When Bi<sub>2</sub>Se<sub>2</sub>ICl (space group Pmn2<sub>1</sub>) is calculated with MACE-MPA-0+D3(BJ) (machine-learned potential) (remark: doubtful: it relaxed to a cell whose proportions differ from the given one's by over 8%), the arithmetic mean of the Voigt and Reuss shear moduli is 4.46 GPa, the VRH-averaged elastic modulus E is 12.52 GPa and the polycrystalline Poisson's ratio ν (Hill average) is 0.404.
When GeSi<sub>2</sub>O<sub>6</sub> (space group C2) is calculated with PET-OMat-S (machine-learned potential) (remark: without LO-TO splitting), the highest-frequency Γ mode without LO–TO splitting is 1094 cm^-1.
We ran rev-vdW-DF2 on GaScB<sub>2</sub>N<sub>4</sub> (space group P3m1) (lattice fixed to that of GaAlB<sub>2</sub>N<sub>4</sub>) and found that its mean distance to the closest neighbouring atom is 1.721 Å and its Sc-site bond length averaged over the 4 nearest neighbours is 2.032 Å.
When SnGeSi<sub>2</sub>O<sub>8</sub> (space group C2) (uniaxial strain ∥ [100]: +0.8%) is calculated with HSE06@PBE, the calculated band gap is 5.34 eV.
When rock-salt lithium fluoride is calculated with GW (G0W0@PBE), the calculated minimum direct band gap is 13.30 eV. Experimentally, LiF (Fm-3m) has a band gap of 13.6 eV (NaCl structure).
We ran PBE+U on TlMnO<sub>3</sub> (space group P6<sub>3</sub>cm) and found that its magnetic moment is 0.80 Bohr magnetons per atom.
We ran SCAN on ZrWGe (space group P3m1) and found that its cell volume per atom is 18.4 Å³ per atom.
We ran rSCAN on Ti<sub>2</sub>CN (space group C2/m) and found that its calculated band gap is 0.00 eV.
We ran HSE06@PBE on BaSr<sub>7</sub>Zn<sub>4</sub>S<sub>12</sub> (space group Pm) and found that its calculated minimum direct band gap is 3.403 eV.
We ran PBE on Ba4AlGa3Si4H4 (space group P3m1) (on the lattice of Sr4AlGa3Si4H4) and found that its calculated band gap is 0.48 eV.
When HfSe2 (space group P63mc) is calculated with HSE06@PBE, the calculated minimum direct band gap is 2.330 eV. When HfSe2 (1T, P-3m1) is measured, the smallest direct gap is 2.02 eV (reflectivity).
When K<sub>2</sub>ZrWO<sub>6</sub> (space group P4/mmm) (-2.4% (100) biaxial strain, out-of-plane dimension fixed) is calculated with PET-MAD-S 1.6 (machine-learned potential), the strain energy is 19.99 meV atom⁻¹ and the average in-plane stress (σ<sub>xx</sub> + σ<sub>yy</sub>)/2 (tensile > 0) is -10.71 GPa.
When Zr3S4 (space group Cmmm) (+3% biaxial strain in the (100) plane) is calculated with PBE, the lattice constant a is 7.175 Å, the cell length b is 10.50 Å, the c-axis length is 3.775 Å, the ρ is 4.692 g/cc, the mean distance to the closest neighbouring atom is 2.614 Å and the distance from zirconium to the closest atom in its first coordination shell is 2.604 Å.
We ran LDA on rubidium hexafluorostannate (Rb<sub>2</sub>SnF<sub>6</sub>) (space group P-3) (+1.8% [0001]/[1-100] shear strain) and found that its strain energy is 0.344 meV atom⁻¹ and its τ is 0.403 GPa.
When In2SeS (space group P-3m1) is calculated with HSE06@PBE, the calculated band gap is 1.23 eV.
When InCu<sub>7</sub>O<sub>4</sub> (space group C2/m) (-1% equibiaxial strain in (100)) is calculated with PBEsol, the cell volume per atom is 13.9 Å³ per atom.
When Na<sub>4</sub>CrNi<sub>3</sub>O<sub>8</sub> (space group R-3m) is calculated with PBE+U, the E<sub>f</sub> is -1.56 eV/atom.
When tetragonal rutile stannic oxide (+3.6% equibiaxial strain in (001)) is calculated with PET-OMat-S+D3(BJ) (machine-learned potential) (remark: without LO-TO splitting), the highest-frequency Γ mode without LO–TO splitting is 664 cm^-1. In experiments on unstrained SnO2 (P42/mnm), the highest zone-centre phonon is 781 cm⁻¹ (Raman).
When CuC6 (space group P6/mmm) is calculated with r2SCAN+SOC (remark: doubtful: it relaxed to a cell whose proportions differ from the given one's by over 8%), the cell volume per atom is 9.4 Å³ per atom.
We ran PBEsol on wurtzite AlAs (space group P63mc) (+3.6% biaxial strain in the (10-10) plane, other dimensions held) and found that its mean distance to the closest neighbouring atom is 2.496 Å, its distance from aluminum to the closest atom in its first coordination shell is 2.496 Å and its d<sub>max</sub> from Al to its first coordination shell is 2.544 Å.
We ran CHGNet 0.3.0 (machine-learned potential) on SrInCrO<sub>4</sub> (space group I4mm) (remark: not the ground state; without LO-TO splitting) and found that its highest-frequency Γ mode without LO–TO splitting is 621 cm^-1.
We ran PBE on KSe<sub>4</sub>Cl (space group F-43m) (under 4.5 GPa pressure) and found that its cell volume per atom is 34.8 Å³ per atom.
When Na<sub>4</sub>TeO<sub>5</sub> (space group P-1) (under 12 GPa pressure) is calculated with PBEsol+D3(BJ), the calculated minimum direct band gap is 2.617 eV.
When SrNb<sub>2</sub>C<sub>2</sub> (space group P2/m) is calculated with BLYP, the cell volume per atom is 18.5 Å³ per atom.
When Ca3NF3 (space group Pm-3m) is calculated with PBE, the electron effective mass is 0.48 mₑ.
When TaMoN<sub>2</sub> (space group Imm2) is calculated with PBE, the cell volume per atom is 10.6 Å³ per atom.
We ran PBE on Ta<sub>2</sub>Nb<sub>2</sub>CN<sub>3</sub> (space group Cm) (uniaxial strain ∥ [100]: +3%) and found that its electronic density of states near the Fermi level (within about 0.2 eV) is 0.354 states/eV per atom, its strain energy is 8.668 meV atom⁻¹ and its tension-positive uniaxial stress is 8.232 GPa.
When Ni<sub>3</sub>Au<sub>4</sub> (space group Cm) (AFM, alternating (010) planes) is calculated with PBEsol, the calculated band gap is 0.00 eV.
We ran PBEsol on Sc<sub>2</sub>NbSbO<sub>8</sub> (space group Cm) and found that its arithmetic mean of the Voigt and Reuss shear moduli is 51.58 GPa, its VRH-averaged elastic modulus E is 139.5 GPa, its polycrystalline Poisson's ratio ν (Hill average) is 0.352, its polycrystalline longitudinal elastic wave velocity v<sub>l</sub> is 7.172 km s⁻¹ and its S-wave velocity of the polycrystalline material is 3.429 km s⁻¹.
When KLaTe2 (space group R-3m) (+3% uniaxial strain along [1-100]) is calculated with revPBE, the cell volume per atom is 41.7 Å³ per atom. Measurements on unstrained KLaTe2 (R-3m) find a volume of 38.36 Å³/atom (diffraction).
When t-zirconium oxide is calculated with CHGNet 0.3.0 (machine-learned potential) (remark: without LO-TO splitting), the highest-frequency Γ mode without LO–TO splitting is 582 cm^-1. Experiment gives it a highest zone-centre phonon of 648 cm⁻¹ (tetragonal, powder, Raman spectroscopy).
When Sc<sub>2</sub>Te<sub>2</sub>ClI (space group P3m1) is calculated with PET-OMAD-S+D3(BJ) (machine-learned potential), the bulk modulus B is 30 GPa.